* demicheleite-(Br) (bismuth sulfide bromide) (space group Pnma), under uniaxial strain of +1.5% in the [010] direction: LDA calculated lowest direct bandgap 1.797 eV; vs experiment: BiSBr (Pnma): smallest direct gap 2.03 eV (film, photothermal deflection spectroscopy)
* ordered W0.5Mo0.5Se2, atomically thin sheet: HSE06@PBE calculated lowest direct bandgap 2.119 eV